Task: estimate the r²SCAN-L result for rock-salt cesium fluoride (space group Fm-3m, #225).
Answer: formation energy -2.75 eV per atom
Experiment gives it a formation enthalpy of -530.8 kJ/mol (B1, 298 K).

Task: estimate the r2SCAN result for molybdenum tribromide (space group Pmmn, #59).
Answer: formation energy -0.81 eV per atom
In experiments on MoBr3 (phase not stated), the formation enthalpy is -283.7 kJ/mol (298.15 K, equilibrium measurements).

Q: What does rev-vdW-DF2 give for molybdenum diiodide (space group Cmce, #64)?
A: The formation energy is -0.35 eV per atom.
As measured, it has a formation enthalpy of -105 kJ/mol, or -0.363 eV/atom.

Q: What does HSE06+D3 give for B2 ScIr?
A: The formation energy is -1.27 eV per atom.
As measured, it has a formation enthalpy of -179.4 kJ/mol (powder, direct synthesis calorimetry).